| Compound | Symmetry | System | Method | Remark | Result | experiment |
|---|---|---|---|---|---|---|
| C16H2Br2F10N4 | P-1 | at 6 GPa | PET-OMat-S+D3(BJ) (machine-learned potential) | - | atomic volume 10.0 Å³ per atom | C16H2Br2F10N4 (P-1) at ambient pressure: volume 12.45 Å³/atom (100 K, diffraction) |
| In5Ga2P6As | R3m | - | SevenNet-l3i5 (machine-learned potential) | without LO-TO splitting | maximum zone-center phonon frequency (no LO-TO splitting) 341 cm⁻¹ | - |
| ScGe3S6H3 | R3m | - | DFT (LDA) | doubtful | reciprocal of the direction-averaged inverse hole effective mass 1.681 m0 | - |
| Sc2TiCu | P4/mmm | -1.5% uniaxial strain along [001] | DFT-HSE06 | - | electronic density of states near the Fermi level (within about 0.2 eV) 0.811 states/eV per atom; average Fermi velocity 3.204 10⁵ m/s | - |
| ordered Zn0.5Hg0.5S0.25Se0.75 | P3m1 | +2.4% biaxial strain in the (0001) plane, other dimensions held | PBEsol+U | - | calculated VBM–CBM gap 0.00 eV | - |
| SrPtI6 | R-3m | - | PET-OMat-S+D3(BJ) (machine-learned potential) | without LO-TO splitting | maximum zone-center phonon frequency (no LO-TO splitting) 169 cm⁻¹ | - |
| Hf2NbSe3Te3 | P3m1 | -2% biaxial strain in the (0001) plane | rev-vdW-DF2 | - | electronic density of states near the Fermi level (within about 0.2 eV) 0.473 states/eV per atom; strain energy 7.975 meV per atom; avg. in-plane stress (+ = tension) -2.385 GPa | - |
| C2H4S2 | Pna21 | at 4.5 GPa | r2SCAN+D4 | - | atomic volume 10.7 Å³ per atom | - |
| Hf2V7C6 | P1 | - | DFT-r2SCAN | - | calculated density 7.821 g/cc; mean nearest-neighbor separation 2.023 Å; cell length a 5.215 Å; lattice parameter b 5.215 Å; length of lattice vector c 7.292 Å; average first-shell bond length around the V site 2.075 Å | - |
| Lu2AlNbO7 | Cm | +1.6% biaxial strain in the (001) plane, other dimensions held | DFT-r2SCAN | doubtful | reciprocal of the direction-averaged inverse hole effective mass 3.442 m0 | - |
| Mg2AuInS4 | I-42m | +3% biaxial strain in the (001) plane, other dimensions held | DFT-HSE06 | - | calculated direct band gap 2.061 eV; reciprocal of the direction-averaged inverse hole effective mass 0.571 m0; strain energy 16.33 meV per atom; avg. in-plane stress (+ = tension) 3.576 GPa | - |
| C10H15N3O8 | P1 | - | vdW-DF2 | doubtful | conduction-band effective mass 5.12 m0 | - |
| Mo2IrAg2Pt3 | Pmm2 | - | DFT (LDA) | - | electronic density of states near the Fermi level (within about 0.2 eV) 0.953 states/eV per atom | - |
| HfSeBr2 | R3m | - | RPA@r2SCAN | - | enthalpy of formation -0.97 eV per atom | - |
| ordered GeSe0.5Te0.5 | Cm | - | rev-vdW-DF2 | - | absorption index k at 193 nm 1.962 | - |
| La3Ga4Sn2 | C2/m | - | DFT-r2SCAN | - | enthalpy of formation -0.82 eV per atom | - |